Computed values

formula; space group; system; experiment; functional; remark; computed VBM–CBM gap [eV]
Co1 Pd1 Si4; R3̄m, No. 166; ε_[0001] = -2%, uniaxial; -; DFT (PBEsol); -; 0.0
cubic barium metatitanate; -; -; band gap = 3.41 eV (thermal gap from high-temperature equilibrium conductivity (above 600 C), conductivity minimum vs PO2); GW (G0W0 from PBE); -; 2.9
Cr1 Mo1 Si2; P2₁, No. 4; -; -; RPBE; -; 0.0
TlSbPBr; R3m; +0.8% biaxial strain in the (0001) plane; -; DFT (PBE); -; 0.0
Au3 Bi2; P3̄m1, No. 164; -; -; PBE+D3(BJ); -; 0.0
Pb2 S1 Se3 Sn2; I4/mmm, No. 139; P = 2 GPa; -; hybrid DFT (HSE06); -; 0.0
Al1 Au1 P2 Pt10; Pmmm, No. 47; ε_biax = +2.25% in the (001) plane; -; DFT (PBE); -; 0.0
As1 In3 P2; Imm2, No. 44; -; -; GW (G0W0 from PBE); -; 0.7
Sr2TiMnSe6; Fm-3m; -; -; TPSS; -; 0.0
lanthanum orthochromite (LaCrO₃); R3̄c, No. 167; -; LaCrO3 (orthorhombic, Pnma): optical gap = 3.4 eV (optical measurement); DFT (PBE); -; 1.7
Ga2 Se1 Te1; P6̄m2, No. 187; -; GaTe0.5Se0.5 (alloy, monoclinic, C2/m): band gap = 1.8 eV (nanostructure, photoluminescence); HSE06@PBE; -; 0.7
alpha-trimagnesium dibismuthide; -; -; Mg3Bi2 (amorphous): optical gap = 0.42 eV (film, annealed at 200 K, 40.4 at.% Bi, optical absorption); LAK; doubtful: so small a gap may close between the k-points; 0.1
nickel(II) chromate (NiCrO₄); Pnma, No. 62; -; -; PBEsol+U; -; 2.0
Mg1 S2 Se1 Zn2; P3m1, No. 156; -; -; HSEsol; -; 2.7
C2 Ta1 Ti1; R3̄m, No. 166; ε_[0001] = +2%, uniaxial; -; DFT (PBE); -; 0.0
Pt1 S1 Se3 Zr1; Pm, No. 6; -; -; HSE06@PBE; -; 0.6
GaAlAs2; P3m1; -; -; GW (G0W0 from PBE); -; 1.3
Ge1 Pt2 Si1 Ti2; R3m, No. 160; ε_biax = +1% in the (112̄0) plane; -; GLLB-SC; -; 1.3
pyrite-type HAlO₂; -; +2.4% strain along [001], no Poisson relaxation; -; DFT (PBEsol); -; 5.1
Mo3 S8 Ta1; Pmm2, No. 25; ε_[001] = -1.6%, uniaxial; -; r2SCAN+D3(BJ); -; 0.0
Bi2 Na2 O3 Se1; Imm2, No. 44; -; -; HSE06@PBE; -; 2.3
alpha-copper indium selenide; -; under +1.5% shear between [100] and [001]; unstrained CuInSe2 (chalcopyrite, I-42d): band gap = 1.02 eV (approximate); hybrid DFT (HSE06); -; 0.7
Rb₂AgInCl₆ double perovskite; -; -; -; DFT (LDA); -; 0.7
Al2 N5 Sc3; C2/m, No. 12; +3% equibiaxial strain in (100), other strain components zero; -; DFT (PBEsol); -; 0.4